Simulation summary

Task: estimate the PBEsol result for the silver sulfide Ag<sub>4</sub>S<sub>3</sub> (space group No. 141).
Answer: atomic volume 23.5 A^3/atom

Task: estimate the HSE06 result for the Nb-Au compound NbAu<sub>2</sub> (space group No. 191) (biaxial ε<sub>∥</sub> = +3%, (0001) plane) (remark: doubtful).
Answer: mean density of states in a window of roughly ±0.2 eV centred on E<sub>F</sub> 0.200 states/eV per atom and Fermi-surface average of v<sub>F</sub> 8.082 10⁵ m/s

Task: estimate the MACE-MPA-0 (machine-learned potential) result for beta-silver aluminate.
Answer: atomic volume 13.3 A^3/atom
Experiment gives it a volume of 12.73 Å³/atom (diffraction).

Q: What does PBEsol give for the vanadium cobalt nickel silicide VCoNiSi<sub>3</sub> (space group No. 160) (uniaxially strained by +0.75% along [1-100])?
A: The optical transition energy (median) is 2.282 eV, the energy relative to the unstrained structure is 0.617 meV atom⁻¹ and the axial stress under uniaxial loading (tensile positive) is 2.029 GPa.

Task: estimate the r²SCAN result for the Ru-Pt compound Ru<sub>7</sub>Pt (space group No. 42) (+2% strain along [010], no Poisson relaxation).
Answer: calculated E<sub>g</sub> 0.00 eV

Task: estimate the PBEsol result for Ga<sub>4</sub>C<sub>2</sub>SSe (space group No. 82) (constrained to the Al<sub>4</sub>C<sub>2</sub>SSe lattice).
Answer: Debye temperature (elastic) 448.4 K

Q: What does PBEsol give for the Mn-Fe-Co compound Mn<sub>3</sub>FeCo<sub>4</sub> (space group No. 123)?
A: The C<sub>44</sub> is 142.0 GPa, the isotropic Poisson ratio (VRH) is 0.277, the speed of sound (longitudinal, polycrystalline) is 6.626 km/s, the S-wave velocity of the polycrystalline material is 3.683 km/s and the Debye temperature (elastic) is 547.4 K.

Q: What does MS1 give for the sodium molybdenum gallium fluoride NaMoGa<sub>2</sub>F<sub>6</sub> (space group No. 225)?
A: The average electron effective mass is 0.55 m_0.

Task: estimate the MGGAC result for the Ti-Ni compound TiNi<sub>3</sub> (space group No. 194).
Answer: mean density of states in a window of roughly ±0.2 eV centred on E<sub>F</sub> 0.312 states/eV per atom

Task: estimate the PBEsol result for the barium cerium cobalt oxide BaCeCo<sub>2</sub>O<sub>6</sub> (space group No. 123).
Answer: atomic volume 10.9 A^3/atom

Task: estimate the HSE06 result for Lu3CP (space group Cmcm).
Answer: mean density of states in a window of roughly ±0.2 eV centred on E<sub>F</sub> 0.472 states/eV per atom, G<sub>Hill</sub> 67.73 GPa, Hill Young's modulus E<sub>H</sub> 164.4 GPa, isotropic Poisson ratio (VRH) 0.214, speed of sound (longitudinal, polycrystalline) 4.369 km/s and S-wave velocity of the polycrystalline material 2.636 km/s

Q: What does r²SCAN give for TiGeO<sub>4</sub> (space group No. 119)?
A: The C<sub>33</sub> is 264.1 GPa, the C<sub>44</sub> is 65.68 GPa, the isotropic Poisson ratio (VRH) is 0.334, the speed of sound (longitudinal, polycrystalline) is 8.114 km/s, the S-wave velocity of the polycrystalline material is 4.053 km/s and the Debye temperature (elastic) is 609.2 K.

Task: estimate the PBEsol result for the yttrium cobalt carbide Y<sub>3</sub>CoC<sub>4</sub> (space group No. 12) (constrained to the Ca<sub>3</sub>CoC<sub>4</sub> lattice).
Answer: incompressibility 86 GPa

Q: What does rVV10 give for AsOF (space group No. 9) (pressurized to 2 GPa) (remark: doubtful: two programs disagree under rVV10)?
A: The directionally averaged hole effective mass (harmonic mean) is 1.504 m_0.

Q: What does PBEsol give for Sr2PtAg (space group R3m)?
A: The mean density of states in a window of roughly ±0.2 eV centred on E<sub>F</sub> is 0.624 states/eV per atom.

Q: What does HSE06 give for B<sub>6</sub>PBi<sub>3</sub>Sb<sub>2</sub> (space group No. 156) (+2.4% strain along [1-100], no Poisson relaxation)?
A: The calculated E<sub>g</sub> is 0.39 eV.

Q: What does HSE06 give for the Os-Au compound Os<sub>4</sub>Au<sub>5</sub> (space group No. 139)?
A: The mean density of states in a window of roughly ±0.2 eV centred on E<sub>F</sub> is 0.588 states/eV per atom.

Task: estimate the r²SCAN result for HfMnAuRh (space group F-43m).
Answer: mean density of states in a window of roughly ±0.2 eV centred on E<sub>F</sub> 0.565 states/eV per atom, Fermi-surface average of v<sub>F</sub> 6.225 10⁵ m/s, spin polarization around the Fermi energy -14.10 %, G<sub>Hill</sub> 28.95 GPa, Hill Young's modulus E<sub>H</sub> 82.04 GPa and C<sub>11</sub> 174.3 GPa

Task: estimate the PET-OMat-S (machine-learned potential) result for the Ta-Ni compound Ta<sub>3</sub>Ni (space group No. 223) (remark: without LO-TO splitting).
Answer: ω<sub>max</sub>(Γ) 259 cm^-1

Q: What does PET-MAD-S 1.6 (machine-learned potential) give for Sn<sub>5</sub>C<sub>3</sub>Ge<sub>2</sub> (space group No. 156) (remark: without LO-TO splitting)?
A: The ω<sub>max</sub>(Γ) is 596 cm^-1.

Task: estimate the HSE06+D3 result for C2H12B2N2 (space group P21/c) (at 4 GPa).
Answer: atomic volume 6.1 A^3/atom
Measurements on C2H12B2N2 (P21/c) at ambient pressure find a volume of 7.55 Å³/atom (100 K, diffraction).

Q: What does rev-vdW-DF2 give for lead bromide (space group No. 166) (remark: doubtful)?
A: The directionally averaged hole effective mass (harmonic mean) is 0.928 m_0.

Task: estimate the r²SCAN result for TiPd2 (space group I4/mmm) (at 15 GPa).
Answer: relative volume variation -6.865 %

Task: estimate the r²SCAN+rVV10 result for C6H8Cl2N2Ni (space group P2/c) (at 3 GPa).
Answer: a-axis length 6.448 Å, b-axis length 9.932 Å, c-axis length 6.333 Å, ρ 2.184 g/cm3, average nearest-neighbour interatomic distance 1.252 Å and shortest Cl–X distance (X in the first shell) 2.166 Å

Task: estimate the MACE-MPA-0 (machine-learned potential) result for La<sub>2</sub>MgSiO<sub>6</sub> (space group No. 148).
Answer: C<sub>44</sub> 89.45 GPa, isotropic Poisson ratio (VRH) 0.279, speed of sound (longitudinal, polycrystalline) 6.776 km/s, S-wave velocity of the polycrystalline material 3.750 km/s and Debye temperature (elastic) 554.1 K

Q: What does r²SCAN give for the zirconium titanium germanide ZrTiGe (space group No. 189) (pressurized to 10 GPa)?
A: The a-axis length is 7.169 Å, the c-axis length is 3.524 Å, the ρ is 6.724 g/cm3, the average nearest-neighbour interatomic distance is 2.684 Å, the shortest Zr–X distance (X in the first shell) is 2.601 Å and the maximum first-shell Zr–neighbour separation r<sub>max</sub> is 2.660 Å.

Task: estimate the HSE06 result for bismuth oxide (space group No. 186).
Answer: calculated E<sub>g</sub> 2.38 eV
Experiment gives Bi2O3 (phase not stated) a band gap of 2.8 eV (n-type electrode).

Task: estimate the HSE06 result for the Hf-Ag compound Hf<sub>2</sub>Ag (space group No. 65).
Answer: atomic volume 20.6 A^3/atom

Task: estimate the LDA result for the Ti-Mn-Co-Pt compound TiMnCoPt (space group No. 47) (remark: doubtful).
Answer: formation enthalpy -0.45 eV/atom

Q: What does HSE06+D3(BJ) give for ZrSnS<sub>2</sub>Se<sub>2</sub> (space group No. 12)?
A: The calculated direct gap E<sub>g</sub>,dir is 1.137 eV.

Task: estimate the PBEsol result for the barium lanthanum manganese sulfide BaLaMn<sub>2</sub>S<sub>5</sub> (space group No. 123) (pressurized to 8 GPa).
Answer: atomic volume 18.7 A^3/atom

Task: estimate the HSE06 result for the Mn-Co-Zn compound MnCoZn<sub>4</sub> (space group No. 71).
Answer: mean density of states in a window of roughly ±0.2 eV centred on E<sub>F</sub> 0.213 states/eV per atom, spin polarization around the Fermi energy -21.22 % and largest on-site spin moment 4.222 μB